1. ZrTaSnTe6 [Cm]: rVV10 (remark: without LO-TO splitting) highest optical phonon frequency at Γ 193 cm⁻¹
2. HgMg3S3Te [R3m]: r2SCAN reciprocal of the direction-averaged inverse hole effective mass 0.282 m_0
3. Cu6Sn [R-3m]: SG4 cell volume per atom 12.9 Å3/atom
4. Ga5BN5P [Cm]: r2SCAN cell volume per atom 11.7 Å3/atom
5. Ga5In2P4Sb3 [R3m]: MACE-MPA-0 (machine-learned potential) c44 18.86 GPa, Poisson's ratio (Hill) 0.319, theoretical Vickers hardness (H_v, empirical model) 3.204 GPa, polycrystalline longitudinal elastic wave velocity v_l 4.061 km/s, polycrystalline transverse sound velocity 2.092 km/s, elastic-constant Debye temperature T_D 235.1 K
6. La2CAt2 [P-3m1]: rev-vdW-DF2 (remark: doubtful: the gap is so narrow that the bands may be inverted) conduction-band effective mass 0.50 m_0
7. RuSi [Pmmn]: PBEsol cell volume per atom 13.0 Å3/atom
8. C7H10NO5P [P-1], at 2 GPa: N12 (remark: doubtful) conduction-band effective mass 2.48 m_0
9. AlBN2 [P2_1/m]: r2SCAN+rVV10 (remark: doubtful: it includes the strain energy of another functional's geometry) formation enthalpy -0.01 eV/atom
10. NaNdTa2O6 [Fm-3m]: PBEsol net magnetic moment μ 0.36 μB/atom
11. Pd2Si [P-62m], -1.5% uniaxial strain along [11-20]: LDA cell volume per atom 13.5 Å3/atom [lab value: unstrained Pd2Si (P-62m): volume = 13.94 Å³/atom (diffraction)]
12. Li8Se3SO16 [P2]: mBJ photon energy at which the absorption coefficient reaches 10 μm⁻¹ 7.463 eV, reflectivity at 589 nm 4.083 %, 589 nm refractive index 1.506, absorption index k at 589 nm 0.000, 193 nm refractive index 1.665, absorption index k at 193 nm 0.000
13. GaBNP [C2/m]: rev-vdW-DF2 conduction-band effective mass 0.42 m_0
14. Gd2Ti2O7 [C2/m]: PBEsol largest local magnetic moment (spin contribution) 6.775 Bohr magnetons [lab value: Gd2Ti2O7 (Fd-3m): ordered moment = 6.7 μB (for Gd, give or take 0.1, the largest, on the ordered three quarters of sites, at 0.03 K, by neutron diffraction, on a powder)]
15. AgCu4CoSn2 [Pmm2], +2% biaxial strain in the (010) plane, other dimensions held: r2SCAN average nearest-neighbor distance 2.631 Å, minimum first-shell coordination distance d_min of Sn 2.684 Å, longest Sn bond length in the first coordination shell 3.179 Å
16. Pb2H3Br [P-3m1]: revTPSS reflectivity at 589 nm 37.88 %, 589 nm refractive index 4.159, absorption index k at 589 nm 0.406, 193 nm refractive index 1.086, absorption index k at 193 nm 2.080